Simulation summary

HSE06+D3 predicts that SrGa2S4 [Fddd] has a unit-cell parameter a of 12.101 angstrom, a b-axis lattice constant of 20.280 angstrom and a unit-cell edge length c of 20.533 angstrom. As measured, SrGa2S4 (Fddd) has a = 12.222, b = 20.501, c = 20.843 Å (orthorhombic layered, single crystal, 293 K, Fddd setting, single-crystal XRD, on the paper's own axes).
HSE gives Li2ZnSnSe4 [Pc] a unit-cell parameter a of 6.727 angstrom, a b-axis lattice constant of 7.073 angstrom, a unit-cell edge length c of 10.728 angstrom and a crystallographic angle β of 128.82 deg. As measured, Li2ZnSnSe4 (Pc) has a = 6.685, b = 7.03 Å (single crystal, 296 K, single-crystal X-ray diffraction, on the paper's own axes).
HSEsol gives OsTe2 [Pa-3] a unit-cell parameter a of 6.354 angstrom. When it is measured, a = 6.38 Å (C2 (pyrite type), diffraction).
RPBE predicts that 1T-ZrSe2 [P-3m1] (remark: it relaxed far from the starting structure) has a unit-cell parameter a of 3.838 angstrom and a unit-cell edge length c of 8.202 angstrom. Experimentally, it has a = 3.8, c = 6.19 Å (CdI2 type (C6)).
r2SCAN+D4 predicts that KAg11V4O16 [Pbca] has a unit-cell parameter a of 10.416 angstrom, a b-axis lattice constant of 16.380 angstrom and a unit-cell edge length c of 10.544 angstrom.
r2SCAN0 gives ZnBr2 [I41/acd] a unit-cell parameter a of 11.801 angstrom and a unit-cell edge length c of 21.549 angstrom. When it is measured, a = 11.389, c = 21.773 Å (diffraction).
r²SCAN gives Pb7O4(BO3)Br3 [C2/c] a unit-cell parameter a of 16.476 angstrom, a b-axis lattice constant of 8.943 angstrom, a unit-cell edge length c of 21.545 angstrom and a crystallographic angle β of 98.27 deg.
GGA-PBEsol predicts that beta-Mo2N has a unit-cell parameter a of 4.213 angstrom and a unit-cell edge length c of 7.956 angstrom. In experiments on it, a = 4.21, c = 8.06 Å (tetragonal).